First-principles data

Q: What does r2SCAN+rVV10 give for Sn3O4 in P21/c?
A: The volume per atom is 16 Å3/atom.

Q: What does vdW-DF-cx give for Hf2ZrTiSe8 in C2/m?
A: The volume per atom is 25 Å3/atom.

Q: What does HSE03 give for Ba3Mg3In2Ga in P-62m, #189 (+2% biaxial strain in the (11-20) plane)?
A: The volume per atom is 34 Å3/atom.

Q: What does HSE06 hybrid DFT give for Ca2H3Br in P-3m1 (+0.8% uniaxial strain along [0001])?
A: The volume per atom is 15 Å3/atom.

Q: What does r2SCAN meta-GGA give for Ag2InGaSeTe3 in Cm, #8 (Cm order with 50% unlike pairs)?
A: The volume per atom is 31 Å3/atom.

Task: estimate the DFT (PBEsol) result for SrPdSn2 in Pnma.
Answer: volume per atom 24 Å3/atom

Task: estimate the r2SCAN meta-GGA result for InGaMgO4 in R3m (-0.8% biaxial strain in the (0001) plane).
Answer: volume per atom 12 Å3/atom

Task: estimate the r2SCAN+D4 result for C5H4O3 in P21/c (at 6 GPa).
Answer: volume per atom 8 Å3/atom
In the lab, C5H4O3 (P21/c) at ambient pressure shows a volume of 9.97 Å³/atom (120 K, diffraction).

Task: estimate the HSE06 hybrid DFT result for TaSiC2 in P-4m2, #115.
Answer: volume per atom 12 Å3/atom

Q: What does SCAN give for Hg3S2Se in P63mc (at 2 GPa)?
A: The volume per atom is 26 Å3/atom.

Q: What does r2SCAN meta-GGA give for SrGeTe2 in P4/mmm, #123?
A: The volume per atom is 33 Å3/atom.

Task: estimate the r2SCAN meta-GGA result for La4NiPdN4 in Cmmm, #65.
Answer: volume per atom 17 Å3/atom

Task: estimate the SevenNet-0 (machine-learned potential) result for Ag7Ga2 in P-3m1, #164 (+1% uniaxial strain along [0001]).
Answer: volume per atom 18 Å3/atom

Task: estimate the OFR2 result for B20 CoSi in P213 (+1% uniaxial strain along [111]).
Answer: volume per atom 11 Å3/atom

Task: estimate the HSE06 hybrid DFT result for Y5Cu4Al in P4/mmm, #123.
Answer: volume per atom 22 Å3/atom

Q: What does PET-MAD-S 1.6 (machine-learned potential) give for Pt2In in P63/mmc, #194 (at 15 GPa)?
A: The volume per atom is 16 Å3/atom.

Q: What does SevenNet-l3i5 (machine-learned potential) give for Mg2SbN3 in C2/c, #15?
A: The volume per atom is 13 Å3/atom.

Task: estimate the MS-PBEl result for LaMn2GeSi in I4mm, #107 (+1.5% biaxial strain in the (001) plane).
Answer: volume per atom 18 Å3/atom

Task: estimate the WC result for orthorhombic SrCuO2 (-2.4% uniaxial strain along [001]).
Answer: volume per atom 14 Å3/atom

Task: estimate the r2SCAN meta-GGA result for Fe3As2O8 in P-1, #2.
Answer: volume per atom 13 Å3/atom

Task: estimate the rev-vdW-DF2 result for Ge2SiC in R-3m (at 1 GPa).
Answer: volume per atom 18 Å3/atom

Task: estimate the r2SCAN meta-GGA result for Zr2InN in P63/mmc.
Answer: volume per atom 17 Å3/atom

Q: What does r2SCAN meta-GGA give for Zr3In2 in R-3m, #166?
A: The volume per atom is 22 Å3/atom.

Q: What does GFN1-xTB (tight binding) give for Mo3S4Se2 in Cm, #8 (+3% biaxial strain in the (001) plane) (remark: doubtful: it relaxed to a cell whose proportions differ from the given one's by over 8%)?
A: The volume per atom is 19 Å3/atom.

Task: estimate the rVV10 result for C6H4S4 in P-1 (at 2 GPa).
Answer: volume per atom 13 Å3/atom
Experiment gives C6H4S4 (P-1) at ambient pressure a volume of 14.46 Å³/atom (100 K, diffraction).

Q: What does r2SCAN meta-GGA give for Co2P in Fm-3m, #225?
A: The volume per atom is 11 Å3/atom.
Experimentally, Co2P (Pnma) has a volume of 10.92 Å³/atom (diffraction).

Task: estimate the HSE06+D3(BJ) result for C3H3IO2 in Cmce (at 0.5 GPa).
Answer: volume per atom 13 Å3/atom
In the lab, C3H3IO2 (Cmce) at ambient pressure shows a volume of 13.97 Å³/atom (213 K, diffraction).

Q: What does HSE06+D3 give for C2Cl4N3P in Cmcm, #63 (-0.75% biaxial strain in the (010) plane)?
A: The volume per atom is 20 Å3/atom.

Q: What does r2SCAN meta-GGA give for Sc2HfZr2Co2 in P1, #1?
A: The volume per atom is 19 Å3/atom.

Q: What does DFT-LDA give for Sr3In2O5Se in P4/mmm, #123?
A: The volume per atom is 17 Å3/atom.

Q: What does PET-MAD-S 1.6 (machine-learned potential) give for Ag2CuAsSe4 in Ama2?
A: The volume per atom is 24 Å3/atom.

Task: estimate the HSE06 hybrid DFT result for Cu2ZnSi2 in C2/m, #12.
Answer: volume per atom 15 Å3/atom